| Compound | Space group | Method | Result | observed |
|---|---|---|---|---|
| scandium bismuth selenide Sc$_3$Bi$_2$Se | Immm, no. 71 | DFT-r2SCAN | current spin polarization P (majority minus minority) 0.00 %; lowest plasma frequency ω$_p$ along any direction 2.79 eV; ħω_p (largest principal component) 3.53 eV; resistivity–mean free path product 23.5 10⁻¹⁶ Ω m²; best-axis ρλ product 18.8 10⁻¹⁶ Ω m²; ρλ figure of merit along the least favorable axis 30.6 10⁻¹⁶ Ω m² | - |
| intermetallic Ti$_4$Re$_3$Al | Pmmm, no. 47 | DFT-r2SCAN | current spin polarization P (majority minus minority) 0.00 %; lowest plasma frequency ω$_p$ along any direction 3.20 eV; ħω_p (largest principal component) 5.14 eV; resistivity–mean free path product 11.9 10⁻¹⁶ Ω m²; best-axis ρλ product 7.6 10⁻¹⁶ Ω m²; ρλ figure of merit along the least favorable axis 16.7 10⁻¹⁶ Ω m² | - |
| A15 Mo$_3$Pt | Pm$\bar{3}$n, no. 223 | DFT-r2SCAN | current spin polarization P (majority minus minority) 0.00 %; lowest plasma frequency ω$_p$ along any direction 4.82 eV; ħω_p (largest principal component) 4.82 eV; resistivity–mean free path product 9.6 10⁻¹⁶ Ω m²; best-axis ρλ product 9.6 10⁻¹⁶ Ω m²; ρλ figure of merit along the least favorable axis 9.6 10⁻¹⁶ Ω m² | - |
| Ba5Te3I3 | C2/m | DFT-r2SCAN | current spin polarization P (majority minus minority) 0.00 %; lowest plasma frequency ω$_p$ along any direction 1.55 eV; ħω_p (largest principal component) 2.30 eV; resistivity–mean free path product 62.4 10⁻¹⁶ Ω m²; best-axis ρλ product 45.4 10⁻¹⁶ Ω m²; ρλ figure of merit along the least favorable axis 91.1 10⁻¹⁶ Ω m² | - |
| Ba2IrAu | P21/m | DFT-r2SCAN | current spin polarization P (majority minus minority) 0.00 %; lowest plasma frequency ω$_p$ along any direction 2.11 eV; ħω_p (largest principal component) 2.99 eV; resistivity–mean free path product 27.9 10⁻¹⁶ Ω m²; best-axis ρλ product 21.1 10⁻¹⁶ Ω m²; ρλ figure of merit along the least favorable axis 36.2 10⁻¹⁶ Ω m² | - |
| intermetallic Ba$_2$PtZn | Amm2, no. 38 | DFT-r2SCAN | current spin polarization P (majority minus minority) 0.00 %; lowest plasma frequency ω$_p$ along any direction 2.49 eV; ħω_p (largest principal component) 3.48 eV; resistivity–mean free path product 23.8 10⁻¹⁶ Ω m²; best-axis ρλ product 20.6 10⁻¹⁶ Ω m²; ρλ figure of merit along the least favorable axis 33.0 10⁻¹⁶ Ω m² | - |
| hcp Ru | - | DFT-r2SCAN | current spin polarization P (majority minus minority) 0.00 %; lowest plasma frequency ω$_p$ along any direction 8.60 eV; ħω_p (largest principal component) 9.72 eV; resistivity–mean free path product 4.6 10⁻¹⁶ Ω m²; best-axis ρλ product 3.8 10⁻¹⁶ Ω m²; ρλ figure of merit along the least favorable axis 5.1 10⁻¹⁶ Ω m² | Ru (P63/mmc): product of resistivity and mean free path 5.06 10⁻¹⁶ Ω m² (film, by Fuchs' model, Fuchs-Sondheimer fit of resistivity against thickness) |
| indium selenide In$_3$Se$_2$ | R$\bar{3}$m, no. 166 | r2SCAN+rVV10 | current spin polarization P (majority minus minority) 0.00 %; RMS Fermi velocity v$_F$,rms 7.81 10⁵ m/s; lowest plasma frequency ω$_p$ along any direction 3.60 eV; resistivity–mean free path product 27.9 10⁻¹⁶ Ω m²; best-axis ρλ product 26.5 10⁻¹⁶ Ω m²; ρλ figure of merit along the least favorable axis 31.2 10⁻¹⁶ Ω m² | - |
| calcium rhodium germanide Ca$_2$Rh$_3$Ge | R$\bar{3}$m, no. 166 | DFT-r2SCAN | current spin polarization P (majority minus minority) 0.00 %; lowest plasma frequency ω$_p$ along any direction 3.75 eV; ħω_p (largest principal component) 5.00 eV; resistivity–mean free path product 15.0 10⁻¹⁶ Ω m²; best-axis ρλ product 11.6 10⁻¹⁶ Ω m²; ρλ figure of merit along the least favorable axis 17.7 10⁻¹⁶ Ω m² | - |
| lead indium telluride Pb$_4$InTe$_5$ | I4/mmm, no. 139 | DFT-r2SCAN | current spin polarization P (majority minus minority) 0.00 %; lowest plasma frequency ω$_p$ along any direction 1.24 eV; ħω_p (largest principal component) 2.41 eV; resistivity–mean free path product 77.0 10⁻¹⁶ Ω m²; best-axis ρλ product 58.2 10⁻¹⁶ Ω m²; ρλ figure of merit along the least favorable axis 216.4 10⁻¹⁶ Ω m² | - |
| Sr4GaSn3 | Pmm2 | r2SCAN+rVV10 | current spin polarization P (majority minus minority) 0.00 %; RMS Fermi velocity v$_F$,rms 4.50 10⁵ m/s; lowest plasma frequency ω$_p$ along any direction 0.59 eV; resistivity–mean free path product 54.8 10⁻¹⁶ Ω m²; best-axis ρλ product 27.7 10⁻¹⁶ Ω m²; ρλ figure of merit along the least favorable axis 386.7 10⁻¹⁶ Ω m² | - |
| Mo$_2$GaC MAX phase | - | DFT-r2SCAN | current spin polarization P (majority minus minority) 0.00 %; lowest plasma frequency ω$_p$ along any direction 3.82 eV; ħω_p (largest principal component) 5.85 eV; resistivity–mean free path product 9.3 10⁻¹⁶ Ω m²; best-axis ρλ product 7.7 10⁻¹⁶ Ω m²; ρλ figure of merit along the least favorable axis 16.2 10⁻¹⁶ Ω m² | - |
| calcium silicide Ca$_2$Si$_3$ | Cmcm, no. 63 | DFT-r2SCAN | current spin polarization P (majority minus minority) 0.00 %; lowest plasma frequency ω$_p$ along any direction 1.97 eV; ħω_p (largest principal component) 5.38 eV; resistivity–mean free path product 20.9 10⁻¹⁶ Ω m²; best-axis ρλ product 9.7 10⁻¹⁶ Ω m²; ρλ figure of merit along the least favorable axis 65.7 10⁻¹⁶ Ω m² | - |
| CuHg2Te3 | Imm2 | r2SCAN+rVV10 | current spin polarization P (majority minus minority) 0.00 %; RMS Fermi velocity v$_F$,rms 5.24 10⁵ m/s; lowest plasma frequency ω$_p$ along any direction 3.09 eV; resistivity–mean free path product 26.3 10⁻¹⁶ Ω m²; best-axis ρλ product 24.7 10⁻¹⁶ Ω m²; ρλ figure of merit along the least favorable axis 29.3 10⁻¹⁶ Ω m² | - |
| intermetallic NbAu | Cmme, no. 67 | DFT-r2SCAN | current spin polarization P (majority minus minority) 0.00 %; lowest plasma frequency ω$_p$ along any direction 5.09 eV; ħω_p (largest principal component) 6.92 eV; resistivity–mean free path product 8.9 10⁻¹⁶ Ω m²; best-axis ρλ product 6.4 10⁻¹⁶ Ω m²; ρλ figure of merit along the least favorable axis 13.7 10⁻¹⁶ Ω m² | - |
| palladium sulfide Pd$_3$S$_4$ | Fd$\bar{3}$m, no. 227 | DFT-r2SCAN | current spin polarization P (majority minus minority) 0.00 %; lowest plasma frequency ω$_p$ along any direction 1.89 eV; ħω_p (largest principal component) 1.89 eV; resistivity–mean free path product 43.7 10⁻¹⁶ Ω m²; best-axis ρλ product 43.7 10⁻¹⁶ Ω m²; ρλ figure of merit along the least favorable axis 43.7 10⁻¹⁶ Ω m² | - |